Computed values

When HfWTi2O8 [Cmmm, No. 65] is calculated with BLYP, the net moment is 0.15 μB per atom.
When La2TiO5 [Pnma] is calculated with GGA-PBE, the theoretical band gap is 3.33 eV.
When Al8Te4Se3S [P3m1, No. 156] (-3.6% biaxial strain in the (0001) plane, other dimensions held) is calculated with PBE+D3(BJ) (remark: doubtful), the mean electron mass is 0.59 electron masses.
When Sr2Hg4TlIn [R-3m, No. 166] (-3.6% uniaxial strain along [0001]) is calculated with GGA-PBEsol, the volume is 25.8 Å³ per atom.
When a sheet of MoTe2 (+1.5% uniaxial strain in its plane, at right angles to a shortest lattice vector) is calculated with HSE06@PBE, the theoretical band gap is 1.65 eV.
When CuZnF4 [Cmmm, No. 65] is calculated with GGA-PBE, the largest spin moment on one atom is 0.855 μB.
When LaHg2 [P6/mmm] is calculated with LDA, the volume is 24.5 Å³ per atom. As measured, it has a volume of 25.83 Å³/atom (diffraction).
We ran MACE-MPA-0 (machine-learned potential) on FePtNi2 [Pmmm] (+1.6% biaxial strain in the (001) plane) and found that its energy relative to the unstrained cell is 6.768 meV/atom and its mean in-plane stress, positive in tension is 5.373 GPa.
When AgAsBr4 [C2/m, No. 12] is calculated with PBE+D3, the mean electron mass is 0.56 electron masses.
When Al2GaP3 [Cc, No. 9] (+3% biaxial strain in the (001) plane, other dimensions held) is calculated with HSE06@PBE, the theoretical smallest direct gap is 2.518 eV.
We ran GGA-PBEsol on Hf8Si7Ge [C2/m, No. 12] and found that its volume is 17.2 Å³ per atom.
When RbMgHBr2 [Pmmm, No. 47] is calculated with PBE+U, the theoretical band gap is 4.10 eV.
We ran GGA-PBEsol on GaAlSb2 [Cm, No. 8] (+1.2% uniaxial strain along [100]) and found that its longest distance from Ga to its first shell of neighbours is 2.670 Å and its mean transverse strain is -0.257 %.
We ran PBE0 on wurtzite InAs [P6_3mc, No. 186] and found that its theoretical band gap is 0.77 eV. Experimentally, InAs (wurtzite, P63mc) has a band gap of 0.44 eV (nanostructure, 300 K, polarized photocurrent spectroscopy).
We ran GGA-PBEsol on ZrNb4C2N3 [R3m] (-0.8% biaxial strain in the (0001) plane) and found that its density of states within about 0.2 eV of the Fermi level is 0.394 states/eV per atom, its energy relative to the unstrained cell is 2.219 meV/atom and its mean in-plane stress, positive in tension is -3.973 GPa.
When GaAl2As3 [P3m1, No. 156] (-1.2% biaxial strain in the (0001) plane) is calculated with GGA-PBEsol, the energy relative to the unstrained cell is 3.377 meV/atom and the mean in-plane stress, positive in tension is -1.982 GPa.